Calculated properties

At the LDA level, selenium on the phosphorus site (SeP) (next to 3 Mn and 6 Ni) in MnNiP [No. 189] (16.7% Se doping) shows a density of states within about 0.4 eV of the Fermi level of 0.757 states/eV per atom, a spin polarisation near the Fermi level of -36.94 %, a net spin moment of the cell of 12.35 μB and a largest spin moment on one atom of 2.038 μB.
At the PBEsol level, GeLi4S6Si (010) [No. 8] (thickness t = 17.7 Å) shows a computed smallest direct gap of 2.404 eV.
At the r2SCAN level, Hf substituting for Nb in sulvanite Cu3NbSe4 [P-43m] (1 in 4) shows a lattice constant a of 5.678 Å, a mean distance from the doped site to its 4 nearest neighbours of 2.513 Å and a change in volume per atom of 0.682 %.
At the PBEsol level, substitutional zirconium (ZrHf) in alpha-Hf (sublattice concentration 1/36) shows a density of states within about 0.4 eV of the Fermi level of 0.894 states/eV per atom.
At the PBE+D3(BJ) level, MoNbS4 [No. 12] shows a volume of 18 Å³/atom.
According to PBEsol, Cu (111) (thickness t = 12.3 Å) has a surface energy of 1.6 J/m2. In experiments on Cu (Fm-3m), the mean surface energy is 1.75 J/m² (in ultra high vacuum or helium).
At the PBE level, neutral interstitial carbon (C_i) in CGe7 [No. 12] (carbon-rich, 32 atoms/cell) (remark: doubtful: it includes the strain energy of another functional's geometry) shows a formation energy of 2.9 eV.
According to HSE06+D3(BJ), ordered Hg0.25Zn0.75S [No. 115] ((001) biaxial strain ε∥ = +1.2%, ordered-cell indexing) has a computed widest gap near the Fermi level of 2.303 eV and a computed gap between filled and empty levels of 2.303 eV.
According to r2SCAN+SOC, a neutral missing titanium atom (VTi) in CNTaTi [No. 160] (relative to the pure elements, supercell of 28 atoms) (remark: doubtful: it includes the strain energy of another functional's geometry) has a formation energy of 3.8 eV.
According to PBEsol, Ge3SiSn2 (100) [No. 44] (8.3 Å thick hydrogen-passivated film) has a computed band gap of 0.4 eV.
At the LDA level, LiMgSn (110) [No. 216] (thickness t = 4.5 Å) (remark: doubtful: it includes the strain energy of another functional's geometry) shows a surface energy of 0.6 J/m2.
According to PET-MAD-S 1.6 (machine-learned potential), chlorine on the nitrogen site (ClN) in MoN3W2 [No. 155] (sublattice concentration 1/12) has a substitution energy of 4.1 eV.
According to PBEsol, germanium on the boron site (GeB) in BS3Sc [No. 119] (sublattice concentration 1/5) has a substitution energy of -1.1 eV.
According to PBEsol, InGa2N3 [Cmc21] has a mean electron effective mass of 0.11 m_e.
At the PBE level, a (101)-oriented film of Fe2LaP2 (around 7 Å in thickness, indices relative to the ordered structure's axes, outermost P exchanged for Bi) shows a density of states within about 0.2 eV of the Fermi level of 0.633 states/eV per atom, a spin polarisation near the Fermi level of -35.02 % and a largest spin moment on one atom of 1.919 μB.
At the PBE level, BaMn2P2 (101) [No. 139] (thickness t = 3.6 Å) shows a density of states within about 0.2 eV of the Fermi level of 0.897 states/eV per atom, a spin polarisation near the Fermi level of -55.99 % and a largest spin moment on one atom of 2.888 μB.
At the r2SCAN+D3(BJ) level, a neutral missing oxygen atom (VO) (site 2 of 3) in Al2O3 [No. 160] (oxygen-rich, 35 atoms/cell) (remark: doubtful: it includes the strain energy of another functional's geometry) shows a formation energy of 7.4 eV.
At the MS2 level, the (11-20) surface of Ga3P2As [P3m1] (7.7 Å film) shows an ionization energy of 5.4 eV.
According to PBE, GaO4ScZn [No. 74] has a mean electron effective mass of 0.28 m_e.
According to HSE06, thortveitite-type Ge2In2O7 [No. 12] has a computed band gap of 3.5 eV. Experiment gives Ge2In2O7 (C2/m) a band gap of 4.43 eV.
According to PBEsol, CoCu [No. 194] (remark: without LO-TO splitting) has a highest zone-center phonon frequency of 284 cm-1.
According to r2SCAN, Sn substituting for Al in LaNi4Al [P-6m2] (1 in 6) (remark: doubtful: it includes the strain energy of another functional's geometry) has a substitution energy of 0.7 eV.
At the PBEsol level, Na3As-type Li3P shows a volume of 15 Å³/atom. In experiments on Li3P (P63/mmc), the volume is 14.63 Å³/atom (167 K, diffraction).
At the optB88-vdW level, a neutral missing magnesium atom (VMg) (site 1 of 2) in C14 Mg2Y (yttrium-rich, 36 atoms/cell) (remark: doubtful: it includes the strain energy of another functional's geometry) shows a formation energy of 1.1 eV.
At the LDA level, Ni3Cu [C2/m] shows a density of states within about 0.4 eV of the Fermi level of 1.333 states/eV per atom, a spin polarisation near the Fermi level of -47.51 % and a largest spin moment on one atom of 0.590 μB.
According to rev-vdW-DF2, CuMgSn (110) [No. 216] (thickness t = 8.7 Å) (remark: doubtful) has a density of states within about 0.2 eV of the Fermi level of 0.552 states/eV per atom.
At the r2SCAN level, Mg2N2Sr (11-20) [No. 164] (thickness t = 7.3 Å) shows an electron affinity of 2.4 eV.
At the SevenNet-l3i5 (machine-learned potential) level, Bi2GeTe4 [No. 166] (remark: doubtful: it includes the strain energy of another functional's geometry) shows a formation energy of -0.2 eV/atom. Measurements on it find a formation enthalpy of -114 kJ/mol.
According to PBE, the (0001) surface of α-quartz SiO2 [P3221] (14.7 Å film) has an electron affinity of 4.7 eV. In experiments on SiO2 (phase not stated), the electron affinity is 0.9 eV.
At the PET-OMat-S (machine-learned potential) level, a neutral missing selenium atom (VSe) (next to 3 Mg and 1 Zn) in ordered Mg0.5Zn0.5Se [No. 160] (relative to the pure elements, supercell of 28 atoms) shows a formation energy of 3.6 eV.
According to PBE, PbSb2O6-type CaO6Sb2 [No. 162] has a formation energy of -1.8 eV/atom.
At the PBE+D3(BJ) level, Br6CsRbSn (110) [No. 216] (thickness t = 3.9 Å) shows an electron affinity of 4.3 eV.